Calculated properties

r2SCANh predicts that CaCu2O2 (space group I41/amd) has a calculated least direct gap of 2.48 eV, a density of 5.08 g/cm³ and an energy above competing phases of 58 meV/atom.
HSE06 predicts that AgGaS2 (space group I4/mcm) has a calculated least direct gap of 1.32 eV. In experiments on AgGaS2 (chalcopyrite, I-42d), the band gap is 2.75 eV.
HSE06 gives Ag2BiXeF11 (space group C2/c) a calculated least direct gap of 1.36 eV.
r2SCAN predicts that SnSiO4 (space group Pbcn) has a calculated least direct gap of 3.52 eV.
r2SCAN predicts that SrGaS3 (space group Pbca) has a calculated least direct gap of 2.83 eV.
HSE06 predicts that Al4Si2C5 (space group R-3m) has a calculated least direct gap of 2.51 eV.
r2SCAN+rVV10 gives Cu4OI2 (space group Ccce) a calculated least direct gap of 0.89 eV.
HSE06 predicts that SrLa2WO7 (space group P21/c) has a calculated least direct gap of 4.69 eV, a density of 7.00 g/cm³ and an energy above competing phases of -10 meV/atom.
HSE06 gives B-Ta2O5 a calculated least direct gap of 4.99 eV. In the lab, Ta2O5 (Amm2) shows a band gap of 4.0 eV (powder, diffuse reflectance).
HSE06 gives MnTe (space group F-43m) a calculated least direct gap of 2.79 eV. When MnTe (zincblende, F-43m) is measured, the band gap is 3.2 eV (film).
HSE06 gives ordered Mg0.25Zn0.75S (space group I4/mmm) a calculated least direct gap of 1.74 eV. Measurements on Mg0.25Zn0.75S (alloy, P63mc) find a band gap of 3.95 eV (film, 300 K, optical transmission).
r2SCAN+U predicts that CoMnO2(BO3) (space group P21/c) has a calculated least direct gap of 1.73 eV.
r2SCAN gives Ac2MoO6 (space group I41/acd) a calculated least direct gap of 3.07 eV.
HSE06 predicts that Cu5BeTe8Cl8 (space group Ibam) has a calculated least direct gap of 1.17 eV.
r2SCAN+rVV10 predicts that MgZrSnO4 (space group C2/m) has a calculated least direct gap of 1.85 eV.
r2SCAN+rVV10 predicts that ZnRuF7 (space group Imma) has a calculated least direct gap of 1.69 eV.
HSE06+D3 predicts that β-TeO2 has a calculated least direct gap of 3.34 eV, a density of 5.89 g/cm³ and an energy above competing phases of -62 meV/atom. In experiments on TeO2 (Pbca), the optical gap is 3.7 eV (optical absorption) and the density is 5.75 g/cm³ (tellurite, X-ray).
r2SCAN gives Ga2ZrO5 (space group Pbam) a calculated least direct gap of 3.78 eV.
HSE06 predicts that Ir2WO6 (space group P42/mnm) has a calculated least direct gap of 0.74 eV, a calculated band gap with spin-orbit coupling of 0.53 eV, a density of 11.29 g/cm³ and an energy above competing phases of 88 meV/atom.
HSE06 gives Al2ZrO5 (space group P-1) a calculated least direct gap of 5.90 eV and a calculated band gap with spin-orbit coupling of 5.74 eV.
r2SCAN0 predicts that CsPO3 (space group P-421c) has a calculated least direct gap of 7.58 eV, a density of 3.23 g/cm³ and an energy above competing phases of 39 meV/atom.
HSE06 predicts that Ba2(SO5)(SO3) (space group Pm) has a calculated least direct gap of 5.21 eV and a calculated band gap with spin-orbit coupling of 5.11 eV.
r2SCAN predicts that NaRh2NbO6 (space group P212121) has a calculated least direct gap of 1.22 eV.
HSE06 gives LiAlH4 (space group Pbcn) a calculated least direct gap of 5.38 eV.
HSE06 predicts that NiTcO3 (space group R-3) has a calculated least direct gap of 3.17 eV and a density of 6.52 g/cm³.
HSE06 gives KVO3 (space group Pbcm) a calculated least direct gap of 4.65 eV. Experiment gives KVO3 (Pbcm) a band gap of 3.1 eV (powder, 295 K, diffuse reflectance).
HSE06 predicts that Li2HfO3 (space group C2/c) has a calculated least direct gap of 6.10 eV.
r2SCAN+rVV10 predicts that Sc2SiSe5 (space group P63/mmc) has a calculated least direct gap of 1.36 eV.
HSE06 predicts that MgAl2Se4 spinel has a calculated least direct gap of 2.66 eV and a calculated band gap with spin-orbit coupling of 2.48 eV.
HSE06 predicts that ZnGaAlAs2S (space group Pmn21) has a calculated least direct gap of 1.92 eV, a density of 4.34 g/cm³ and an energy above competing phases of 6 meV/atom.
HSE06 predicts that Li3AlSiO4(CO3) (space group P21/m) has a calculated least direct gap of 7.43 eV, a density of 2.67 g/cm³ and an energy above competing phases of 59 meV/atom.
HSE06 gives Cu(C10H10N4)(NO3)2 (space group P-1) a calculated least direct gap of 3.69 eV.